DFT results

When ScInN2 (R-3m) (at 8 GPa) is calculated with MACE-MPA-0 (machine-learned potential), the atomic volume is 12 Å³ per atom.

When hexagonal WO3 (No. 191) (-1% equibiaxial strain in (10-10)) is calculated with GGA-PBEsol, the atomic volume is 15 Å³ per atom. When unstrained WO3 (P6/mmm) is measured, the volume is 14.99 Å³/atom (diffraction).

When NbAs (No. 109) is calculated with LAK (remark: doubtful: it includes the strain energy of another functional's geometry), the E_f is -0.7 eV atom⁻¹.

We ran GGA-PBEsol on a two-dimensional crystal of ordered AlSe0.5S0.5 and found that its electron affinity χ is 4.1 eV.

We ran GGA-PBEsol on Zr3Mn8Si (No. 156) (uniaxial strain ε = -2.4% along [0001]) and found that its lattice constant a is 4.816 Å, its cell parameter along the c axis is 7.740 Å, its D_calc is 7.916 g cm⁻³, its mean nearest-neighbour distance is 2.473 Å, its distance from zirconium to the closest atom in its first coordination shell is 2.693 Å and its maximum distance from Zr to its first-shell neighbors is 2.985 Å.

When Co2PtSi6 (No. 71) (-0.75% equibiaxial strain in (100)) is calculated with GGA-PBEsol, the density of states N(E) averaged over approximately E_F ± 0.2 eV is 0.294 states/eV per atom, the energy difference ΔE with respect to the unstrained lattice is 1.498 meV per atom and the mean in-plane normal stress in the tension-positive convention is -2.260 GPa.

We ran SevenNet-0 (machine-learned potential) on ordered Hf0.5Zr0.5GeO4 (No. 82) (-1.5% equibiaxial strain in (001)) and found that its energy difference ΔE with respect to the unstrained lattice is 6.323 meV per atom and its mean in-plane normal stress in the tension-positive convention is -6.422 GPa.

We ran GGA-PBEsol on InAl2P3 (No. 156) and found that its computed energy gap is 1.2 eV.

We ran rSCAN on CdPtCl6 (No. 166) (remark: doubtful: it includes the strain energy of another functional's geometry) and found that its E_f is -0.9 eV atom⁻¹.

We ran r2SCAN+rVV10 on a sheet of HfPtS2Te2 (+1.5% uniaxial strain along a shortest lattice vector) and found that its electron work function is 4.7 eV.

We ran LDA on PbHgTe2 (No. 160) (ε_biax = +3.6% in the (0001) plane, all other strains zero) and found that its electron effective mass is 0.26 mₑ.

When ordered CdS0.5Se0.5 (No. 26) is calculated with LDA, the atomic volume is 26 Å³ per atom.

When AlYO3 (No. 156) (-1% equibiaxial strain in (0001)) is calculated with GGA-PBEsol (remark: without LO-TO splitting), the highest-frequency Γ mode without LO–TO splitting is 736 1/cm.

We ran GGA-PBEsol on Pb3NAs (No. 62) and found that its density of states N(E) averaged over approximately E_F ± 0.4 eV is 0.380 states/eV per atom.

When CuPt-ordered In0.5Ga0.5Sb (-0.8% equibiaxial strain in (0001)) is calculated with GGA-PBE, the lattice constant a is 4.498 Å, the cell parameter along the c axis is 22.34 Å, the D_calc is 5.450 g cm⁻³, the mean nearest-neighbour distance is 2.727 Å, the distance from antimony to the closest atom in its first coordination shell is 2.686 Å and the maximum distance from Sb to its first-shell neighbors is 2.855 Å.

We ran MACE-MPA-0 (machine-learned potential) on ordered In0.5Ga0.5As0.5Sb0.5 (No. 25) and found that its modulus of rigidity (Hill average) is 21.85 GPa, its E_Hill is 56.80 GPa, its ν (Hill average) is 0.300, its theoretical Vickers hardness (H_v, empirical model) is 3.299 GPa, its polycrystalline longitudinal sound velocity is 3.794 km s⁻¹ and its S-wave velocity of the polycrystalline material is 2.028 km s⁻¹.